Simulation summary

LDA gives NiAs-type MoN in P6₃/mmc (-0.5% (0001) biaxial strain) a DOS near EF (about ±0.2 eV) of 0.465 states/eV per atom and a mean Fermi velocity ⟨vF⟩ of 6.997 10⁵ m/s.

SCAN predicts that C15 HfW₂ in Fd3̄m has a DOS near EF (about ±0.2 eV) of 0.427 states/eV per atom.

PBEsol predicts that monoclinic Mg₂GeO₂Se₂ in Cm (uniaxial strain ∥ [010]: -4.5%) has a cell length a of 10.90 Å, a b-axis lattice constant of 8.795 Å, a c-axis length of 5.620 Å, a density ρ of 3.838 g/cc, a mean distance to the closest neighbouring atom of 1.998 Å and a shortest Mg–neighbor distance in the first coordination shell of 1.885 Å.

PBE predicts that a sheet of In2SeS has a mean 2D Young's modulus of 49.64 N/m.

PBEsol predicts that rhombohedral ordered Hf₀.₅Zr₀.₅C in R3̄m (-2.4% (0001) biaxial strain) has a cell length a of 3.201 Å, a c-axis length of 16.29 Å, a density ρ of 10.12 g/cc, a mean distance to the closest neighbouring atom of 2.287 Å, a shortest Hf–neighbor distance in the first coordination shell of 2.281 Å and a distance from Hf to its farthest first-shell neighbor of 2.281 Å.

PBEsol gives FePb2 in Pnnm (on the lattice of FeSb2) a mean distance to the closest neighbouring atom of 2.470 Å and a mean distance between the lead site and the 3 closest atoms of 2.497 Å.

PBEsol gives monoclinic IrAl₃ in C2/m (with the lattice vectors of NiAl₃) a DOS near EF (about ±0.2 eV) of 0.368 states/eV per atom.

PBE gives RuIrCu6Al8 in Cmmm (+1% uniaxial strain along [100], other dimensions held) a DOS near EF (about ±0.4 eV) of 0.305 states/eV per atom, an E(ε) − E(0) of 0.760 meV atom⁻¹ and a σ_uniaxial (tensile > 0) of 1.805 GPa.

PBEsol predicts that rhombohedral In in R3̄m has a DOS near EF (about ±0.4 eV) of 0.429 states/eV per atom and a frequency of the highest optical mode at Γ in the computed cell of 137.2 cm-1.

PBEsol gives Heusler LiAg2In in Fm-3m a cell length a of 6.506 Å, a density ρ of 8.139 g/cc and a mean distance to the closest neighbouring atom of 2.817 Å. Experimentally, it has a = 6.57 Å (diffraction).

PW91 gives Cu (uniaxial strain ∥ [111]: +3%, transverse dimensions constant) a Fermi-level density of states of 0.298 states/eV per atom, a mean Fermi velocity ⟨vF⟩ of 11.18 10⁵ m/s, an E(ε) − E(0) of 6.855 meV atom⁻¹ and a σ_uniaxial (tensile > 0) of 5.590 GPa.

PBEsol gives L12 NbRu₃ in Pm3̄m a volume per atom of 14.3 Å3/atom.

PET-OMAD-S (machine-learned potential) gives tetragonal ordered InP₀.₅As₀.₅ in P4̄m2 (+1% (110) biaxial strain) a lowest zone-center optical phonon frequency (negative if imaginary) of 58.30 cm-1.

MACE-MPA-0 (machine-learned potential) predicts that cubic Pb₂CoWS₆ in Fm3̄m (at 8 gigapascals) has a volume per atom of 18.8 Å3/atom.

r²SCAN gives hexagonal ScCd₂ in P6/mmm (at 3 gigapascals) (remark: without LO-TO splitting) a top zone-centre optical mode of 177 cm-1.

PBE predicts that GaInAsSb in Pmm2 (+4.5% shear strain between [100] and [010]) has an E(ε) − E(0) of 3.322 meV atom⁻¹ and a shear stress component of 0.801 GPa.